DFT results

LuSc2InN4 in P2/m by WC → hole mass (harmonic mean over directions) 0.351 m_e
monoclinic C16H6S6 in C2/c, No. 15, under an applied pressure of 0.5 GPa by r2SCAN+D3(BJ) → hole mass (harmonic mean over directions) 1.186 m_e
ScGaO3 in P63/mmc by GGA-PBEsol → hole mass (harmonic mean over directions) 0.617 m_e
Sr2SiO4 in I4/mmm by vdW-DF-C09 → hole mass (harmonic mean over directions) 1.134 m_e, shear modulus (Hill average) 87.19 GPa, Young's modulus (Hill average) 216.8 GPa, elastic constant C11 235.5 GPa, elastic constant C12 91.48 GPa
orthorhombic HfAu2BaTe4 in I222, No. 23 by r²SCAN → hole mass (harmonic mean over directions) 0.495 m_e
tetragonal AuCuCs2Cl6 in I4/mmm, No. 139 by GGA-PBEsol → hole mass (harmonic mean over directions) 0.270 m_e, shear modulus (Hill average) 9.72 GPa, Young's modulus (Hill average) 24.84 GPa, elastic constant C11 37.83 GPa, elastic constant C12 14.91 GPa, elastic constant C13 7.63 GPa
α-nickel molybdate, +2.4% (001) biaxial strain, out-of-plane dimension fixed by HISS → hole mass (harmonic mean over directions) 1.429 m_e, largest spin moment on one atom 1.788 μB [experiment: unstrained NiMoO4 (C2/m): ordered moment = 1.62 μB (for Ni, 1.5 K, neutron powder diffraction)]
monoclinic Au2NaCs3Sb2 in Pm, No. 6 by GGA-PBEsol (remark: doubtful) → hole mass (harmonic mean over directions) 1.249 m_e
orthorhombic Ag4Be2SiGeSe8 in Amm2, No. 38 by LAK (remark: doubtful) → hole mass (harmonic mean over directions) 0.366 m_e
triclinic manganese hexafluorotitanate (MnTiF6) in P-1, No. 2 by GGA-PBEsol (remark: doubtful) → hole mass (harmonic mean over directions) 1.572 m_e
monoclinic C28H16N2 in C2/c, No. 15 by r2SCAN+D3(BJ)-ATM (remark: doubtful) → hole mass (harmonic mean over directions) 4.962 m_e
Mg4CdSnS6 in P2/m by r²SCAN → hole mass (harmonic mean over directions) 0.596 m_e